First-principles data

* HgSr (Pm-3m): r2SCAN meta-GGA (remark: without LO-TO splitting) highest-frequency Γ mode without LO–TO splitting 87 cm^-1
* CdHgSeTe (P3m1), +2.25% shear strain between [0001] and [11-20]: DFT (PBEsol) calculated bandgap energy 0.00 eV
* Hg<sub>2</sub>GeSe<sub>4</sub> (I-4), +1.5% biaxial strain in the (100) plane: DFT (PBEsol) volume 26.4 Å^3/atom [lab value: unstrained Hg2GeSe4 (I-4): volume = 25.87 Å³/atom (150 K, diffraction)]
* Cu<sub>5</sub>Ca (P6/mmm), on the lattice of YCu5: r2SCAN meta-GGA total DOS at the Fermi energy 0.397 states/eV per atom
* VNb2TaO8 (P2/m): DFT (PBEsol) net magnetization 0.20 μ_B/atom
* W3MoS4Te4 (Pm), +3% uniaxial strain along [010]: r2SCAN+D3(BJ) volume 22.5 Å^3/atom
* Ga<sub>2</sub>CaSb<sub>2</sub> (R-3m): DFT (PBE) cell parameter a 4.350 Å, unit cell dimension c 26.37 Å, volumetric mass density 4.877 g/cc, average distance from each atom to its closest neighbor 2.739 Å
* InMo<sub>3</sub>Te<sub>3</sub> (P6<sub>3</sub>/m), +1% biaxial strain in the (11-20) plane: DFT (PBEsol) E<sub>strain</sub> 1.871 meV/atom, average of the two in-plane principal stresses (tension taken as positive) 1.279 GPa
* TiHfSr<sub>2</sub>O<sub>6</sub> (P4/mmm), +4.5% biaxial strain in the (110) plane: DFT (PBE) volume 14.1 Å^3/atom
* CoF<sub>2</sub> (P4<sub>2</sub>/mnm): PET-OMat-S (machine-learned potential) (remark: not the ground state) volume 12.1 Å^3/atom [lab value: volume = 11.68 Å³/atom (diffraction)]
* In<sub>2</sub>GaBN<sub>4</sub> (Pm): DFT (PBE) formation energy from the elements 0.06 eV/atom
* Ti<sub>2</sub>CO (R-3m), +1% biaxial strain in the (11-20) plane: LAK average DOS within approximately ±0.2 eV of the Fermi level 0.402 states/eV per atom
* Cd3ZnTe4 (P-43m): Stillinger-Weber (force field) volume 32.5 Å^3/atom
* Hf2N2O (Cmc21): PW91 (remark: doubtful: it includes the strain energy of another functional's geometry) formation energy from the elements -2.01 eV/atom
* ZrTi<sub>3</sub>O<sub>8</sub> (P-4m2), on the lattice of Hf3ZrO8: r2SCAN meta-GGA direction-averaged hole mass m<sub>h</sub> (harmonic mean) 1.477 m_0
* InVC2 (P63mc): DFT (PBEsol) average electron effective mass 0.93 m_0